DFT results

With GGA-PBEsol, we obtain for LiNbO3-type FeInO3 (No. 161) (biaxial ε_∥ = -1%, (11-20) plane) (remark: not the ground state; doubtful) a volume of 10.5 Å³/atom. Experimentally, unstrained FeInO3 (P63/mmc) has a volume of 11.67 Å³/atom (296 K, diffraction).